In the lab, ZnS (F-43m) shows a volume of 20.51 Å³/atom (diffraction). Calculations on zinc-blende ZnS with PBE yield a cell volume per atom of 20.1 Å³/atom. With PBEsol+D3, we obtain for GaBP2 (space group P3m1, No. 156) ((0001) biaxial strain, ε = +2%) a cell volume per atom of 16.2 Å³/atom. In experiments on unstrained CdS (P63mc), the volume is 25.12 Å³/atom (diffraction). Calculations on wurtzite CdS (space group P63mc) (+1.5% biaxial strain in the (0001) plane) with PBE+D3(BJ) yield a cell volume per atom of 25.2 Å³/atom. As measured, Sn2Co (I4/mcm) has a volume of 18.42 Å³/atom (diffraction). Calculations on Sn2Co (space group I4/mcm) with PET-OMat-S (machine-learned potential) yield a cell volume per atom of 18.6 Å³/atom. Calculations on TaAs (space group I41md) with LDA yield a cell volume per atom of 16.7 Å³/atom. Experimentally, SiC (P63mc) at ambient pressure has a volume of 10.34 Å³/atom (diffraction). Calculations on 2H-SiC (under 5 GPa pressure) with MEAM (force field) yield a cell volume per atom of 10.1 Å³/atom. Experiment gives Nb3Sb (Pm-3n) a volume of 18.24 Å³/atom (diffraction). Calculations on A15 Nb3Sb with WC yield a cell volume per atom of 18.0 Å³/atom. In experiments on C (P63/mmc), the volume is 8.82 Å³/atom (diffraction). With rev-vdW-DF2, we obtain for 2H graphite (C) a cell volume per atom of 8.7 Å³/atom. In the lab, LaSe (Fm-3m) shows a volume of 27.65 Å³/atom (diffraction). Calculations on B1 LaSe with PBE yield a cell volume per atom of 28.5 Å³/atom. When unstrained TaKO3 (Pm-3m) is measured, the volume is 12.69 Å³/atom (298 K, diffraction). Calculations on cubic perovskite TaKO3 ((001) biaxial strain, ε = +1%) with r²SCAN yield a cell volume per atom of 13.0 Å³/atom. When PbNb2O6 (R3m) is measured, the volume is 13.62 Å³/atom (diffraction). Calculations on PbNb2O6 (space group P-31m) with PBEsol yield a cell volume per atom of 14.3 Å³/atom. As measured, LuS (Fm-3m) has a volume of 18.82 Å³/atom (diffraction). Calculations on rock-salt LuS (space group Fm-3m, No. 225) with r²SCAN yield a cell volume per atom of 19.3 Å³/atom. When Cs2TiCl6 (Fm-3m) is measured, the volume is 29.64 Å³/atom (diffraction). With r²SCAN, we obtain for Cs2TiCl6 (space group Fm-3m) a cell volume per atom of 30.6 Å³/atom. Calculations on Al3Cu2 (space group P-3m1, No. 164) ((0001) biaxial strain, ε = -1%) with EAM (force field) yield a cell volume per atom of 13.6 Å³/atom. With PET-OMat-S (machine-learned potential), we obtain for AgMo3 (space group Pm-3m, No. 221) a cell volume per atom of 15.9 Å³/atom. With LDA, we obtain for cubic AlP a cell volume per atom of 20.0 Å³/atom.